[GFN1-xTB (tight binding)] CuPt-ordered InP0.5As0.5, biaxial ε_∥ = -1.5%, (0001) plane: volume = 26.8 Å³/atom
[PET-OMat-S (machine-learned potential)] ordered Sn0.2Ge0.8Se (No. 160): bulk modulus = 33 GPa
[PBEsol] ScLu4LiS8 (No. 216): mean electron effective mass = 0.53 m_e
[PBE] wurtzite AlP (P63mc): lowest optical phonon at the zone centre (negative if imaginary) = 105.3 cm⁻¹, mean electronic relative permittivity = 8.203, long-wavelength refractive index (mean over directions) = 2.864, birefringence (extraordinary less ordinary index) = 0.061; vs experiment: AlP (F-43m): refractive index 2.97 (at the band gap energy); AlP (cubic, F-43m): electronic permittivity 7.4
[LDA] InZn (No. 187), with the lattice vectors of CdIn: density of states within about 0.2 eV of the Fermi level = 0.430 states/eV per atom, mean Fermi velocity = 12.90 10⁵ m/s
[PBEsol] LiNbO3-type MgSiO3, uniaxial [0001] strain of -3%: volume = 8.4 Å³/atom; vs experiment: unstrained MgSiO3 (Pbca): volume 10.40 Å³/atom (diffraction)
[PBEsol] rock-salt MgS (Fm-3m), +2% biaxial strain in the (001) plane: hole mass (harmonic mean over directions) = 0.477 m_e, energy relative to the unstrained cell = 6.782 meV/atom, mean in-plane stress, positive in tension = 3.043 GPa
[PW91] ScGe2TaO6 (No. 225), at p = 4 GPa: calculated band gap = 1.67 eV
[GLLB-SC] ordered W0.5Mo0.5Se2 (No. 51), +3% (100) biaxial strain, out-of-plane dimension fixed: calculated smallest direct gap = 1.480 eV; vs experiment: unstrained W0.5Mo0.5Se2 (alloy, P63/mmc): smallest direct gap 1.6 eV (80 K, reflectance)
[LDA] ordered Al0.5Ga0.5PS4 (No. 5): hole mass (harmonic mean over directions) = 0.660 m_e
[r2SCAN] α-Co (No. 194), biaxial ε_∥ = +1.2%, (0001) plane: density of states within about 0.2 eV of the Fermi level = 0.782 states/eV per atom, spin polarisation near the Fermi level = -68.42 %, largest spin moment on one atom = 1.787 μB, energy relative to the unstrained cell = 4.449 meV/atom, mean in-plane stress, positive in tension = 5.412 GPa; vs experiment: unstrained Co (P63/mmc): ordered moment 1.72 μB (for Co, 0 K, neutron diffraction)
[PBEsol] GeSi3O8 (C2/m): mean electron effective mass = 0.43 m_e
[PBEsol] Al2Co2Ti3 (No. 12), biaxial ε_∥ = -0.75%, (001) plane: volume = 13.7 Å³/atom
[r2SCAN+D3(BJ)] Mo3ReS8 (Pmm2), -2% biaxial strain in the (010) plane: volume = 17.3 Å³/atom
[MACE-MPA-0+D3(BJ) (machine-learned potential)] GeZr3O8 (No. 21), with the lattice vectors of HfZr3O8: lowest optical phonon at the zone centre (negative if imaginary) = 101.8 cm⁻¹
[PBEsol] zinc-blende CdSe (F-43m): bulk modulus = 52 GPa; vs experiment: CdSe (P63mc): bulk modulus 53 GPa
[PBEsol] AgCdPO4 (No. 63): longest distance from P to its first shell of neighbours = 1.576 Å
[PBE] ZrMo2N3 (No. 187): density of states within about 0.4 eV of the Fermi level = 0.541 states/eV per atom, energy relative to the P-3m1 order = -0.926 meV/atom
[PBEsol] NbV2RuO8 (No. 65): density = 5.742 g/cm³, mean distance to the nearest neighbour = 1.912 Å, lattice constant a = 6.570 Å, lattice constant b = 6.672 Å, lattice constant c = 5.591 Å, mean distance from the Ru site to its 6 nearest neighbours = 1.995 Å
[PBE+D3(BJ)] zinc-blende CdTe (No. 216), biaxial ε_∥ = +2.4%, (001) plane: energy relative to the unstrained cell = 4.537 meV/atom, mean in-plane stress, positive in tension = 0.842 GPa
[PBE+U] TiGeO4 (No. 31), with the lattice vectors of SnGeO4: hole mass (harmonic mean over directions) = 1.649 m_e
[GFN1-xTB (tight binding)] wurtzite Si0.5Ge0.5 (No. 186), uniaxial [11-20] strain of -3%: lowest optical phonon at the zone centre (negative if imaginary) = 60.55 cm⁻¹
[PET-OMat-S (machine-learned potential)] Hf2V2GeSi (P4mm): shear modulus (Hill average) = 62.37 GPa, Young's modulus (Hill average) = 165.3 GPa, elastic constant C11 = 194.1 GPa, elastic constant C12 = 175.1 GPa, elastic constant C13 = 94.73 GPa, elastic constant C33 = 301.6 GPa
[PBE] NiCu (Cmmm): mean Fermi velocity = 3.496 10⁵ m/s
[PBEsol] Cu3SmBa2O7 (No. 47), biaxial ε_∥ = -3%, (001) plane: longest distance from Sm to its first shell of neighbours = 2.385 Å, strain normal to the (001) plane = 2.783 %
[PBEsol] ordered Sc0.8In0.2N (No. 166): lattice constant a = 3.194 Å, lattice constant c = 38.80 Å, density = 5.300 g/cm³, mean distance to the nearest neighbour = 2.241 Å
[WC] ordered CuGa0.5Al0.5Te2 (No. 82) (remark: doubtful): mean electron effective mass = 0.07 m_e
[MACE-MPA-0 (machine-learned potential)] RhRu2 (P-3m1): volume = 14.1 Å³/atom
[LDA] ordered Mg0.25Zn0.75Se0.5Te0.5 (No. 6): calculated band gap = 0.85 eV
[PBE] LiBeAs (P63/mmc): bulk modulus = 49 GPa
[SevenNet-l3i5 (machine-learned potential)] ZnSc2Si (No. 123): elastic constant C11 = 88.79 GPa, elastic constant C12 = 106.5 GPa, elastic constant C13 = 74.34 GPa, elastic constant C33 = 107.7 GPa, elastic constant C44 = 41.31 GPa
[PET-MAD-S 1.6 (machine-learned potential)] SnAgKF6 (No. 216): bulk modulus = 44 GPa